Calculated properties

formula  space group  system  theory  remark  result  measured
HgPtO2  R-3m, rhombohedral  -  MACE-MPA-0 (machine-learned potential)  -  energy of formation -0.2 eV/atom  -
ZnTlInO4  R3m, rhombohedral  -  PBE0  -  theoretical smallest direct gap 1.836 eV  -
In3N2As  Imm2, orthorhombic  (001)-plane biaxial strain: +1%  DFT-PBE  -  density of states within about 0.2 eV of the Fermi level 0.079 states/eV per atom  -
ordered Ge0.5Sn2.5N4  F-43m, cubic  [001] axis strained uniaxially by -3%  DFT-r2SCAN  doubtful  hole mass (harmonic mean over directions) 0.758 m_e  -
Li2TiMoO6  R3, rhombohedral  -  SCAN  -  hole mass (harmonic mean over directions) 2.055 m_e  -
tungsten silicide  P6/mmm, hexagonal  -  DFT (LDA)  -  density 9.835 g/cm³; mean distance to the nearest neighbour 2.499 Å; lattice constant a 4.276 Å; lattice constant c 2.559 Å; mean distance from the Si site to its 8 nearest neighbours 2.608 Å  WSi2 (tetragonal MoSi2 type, I4/mmm): density = 9.88 g/cm³
AgP2BiS6  -  sheet, on the lattice of AgP2BiSe6  DFT-PBE  without LO-TO splitting  top optical phonon 528 cm-1  -
Hf2ZrSnSe8  -  isolated sheet, under an in-plane biaxial strain of +0.5%  DFT-PBEsol  -  work function 5.7 eV  -
Ba2ZrSnO6  Fm-3m, cubic  under 6 GPa pressure  GW (G0W0@PBE)  -  theoretical smallest direct gap 6.192 eV  BaZr0.5Sn0.5O3 (alloy, Pm-3m) at ambient pressure: band gap = 4.2 eV (UV-vis diffuse reflectance at room temperature)
RuVO4  Cmmm  -  SevenNet-l3i5 (machine-learned potential)  -  volume 11 Å³/atom  -
wurtzite zinc monoselenide  -  -  DFT-PBEsol  -  volume 22 Å³/atom  volume = 22.39 Å³/atom (diffraction)
PbSi5Ge6  P3m1, trigonal  -  DFT-PBEsol  doubtful  density of states within about 0.4 eV of the Fermi level 0.113 states/eV per atom  -
Zn2Ga2Se5  P-3m1, trigonal  -  PBE+D3(BJ)  -  theoretical band gap 0.0 eV  -
Nb3MoN4  P-6m2, hexagonal  -  PET-OMat-S (machine-learned potential)  -  volume 11 Å³/atom  -
La2WO6  I-42m, tetragonal  -  DFT-PBE  doubtful  mean electron mass 3.66 m_e  -
Pb2Ir2O5  P4/mmm  -  SCAN  -  net moment 0.2 μB/atom  -
GaCu2Zn  P4/mmm, tetragonal  same cell size and shape as NiCu2Zn  DFT (LDA)  -  lowest optical phonon at the zone centre (negative if imaginary) 174.9 cm⁻¹  -
Ta3VSe10  Cm  -  PET-MAD-S 1.6 (machine-learned potential)  -  volume 29 Å³/atom  -
ordered Mg0.75Zn0.25S  P4/mmm, tetragonal  -  MACE-MPA-0 (machine-learned potential)  -  energy of formation -1.2 eV/atom  -
RbMoRuAs2  I-4m2, tetragonal  -  PET-OMAD-S (machine-learned potential)  -  volume 23 Å³/atom  -
SnO2  P3221  -  GW (G0W0@PBE)  -  theoretical band gap 3.2 eV  SnO2 (phase not stated): band gap = 3.5 eV (before swift heavy ion irradiation)
ordered Ge1.5Si1.5N4  R-3m, rhombohedral  (0001)-plane biaxial strain: +1%  PBE+D3(BJ)  -  volume 9 Å³/atom  -
ordered PdNiGe0.5Si1.5  Pm, monoclinic  -  DFT-PBEsol  -  lattice constant a 5.408 Å; lattice constant b 3.407 Å; lattice constant c 5.886 Å; density 7.459 g/cm³; mean distance to the nearest neighbour 2.345 Å; β of the conventional cell 90.48 °  -
PtZrTiS6  -  isolated sheet, under an in-plane biaxial strain of +0.75%  RPBE  -  electron affinity 5.2 eV  -
ZnNi2O4  Imma, orthorhombic  [100] axis strained uniaxially by -2.25%  DFT-r2SCAN  -  net moment 0.1 μB/atom  -
CoNiCu  Imm2, orthorhombic  (100)-plane biaxial strain: +3%  DFT-PBEsol  -  density of states within about 0.2 eV of the Fermi level 1.206 states/eV per atom; mean Fermi velocity 2.292 10⁵ m/s; spin polarisation near the Fermi level -73.72 %; largest spin moment on one atom 1.689 μB; energy relative to the unstrained cell 21.88 meV/atom; mean in-plane stress, positive in tension 10.61 GPa  -
Co5Cu  P-62m, hexagonal  -  PET-OMat-S (machine-learned potential)  -  volume 11 Å³/atom  -
ordered BaZr0.5Ti0.5O3  Amm2, orthorhombic  (100)-plane biaxial strain: +2%  DFT-PBE  without LO-TO splitting  top optical phonon 701 cm-1  -
SnSi3CGe3  R3m, rhombohedral  -  GFN1-xTB (tight binding)  -  volume 20 Å³/atom  -
CuAu-ordered GaAs0.5P0.5  -  -  DFT-HSE06  -  theoretical band gap 1.8 eV  GaAs0.5P0.5 (alloy, F-43m): band gap = 2.05 eV
Mg4ZnCdO6  Pm, monoclinic  (001)-plane biaxial strain: -0.5%  DFT-PBEsol  doubtful  hole mass (harmonic mean over directions) 1.551 m_e  -
L12 VRh3  -  -  SevenNet-0 (machine-learned potential)  -  volume 14 Å³/atom  volume = 13.55 Å³/atom (diffraction)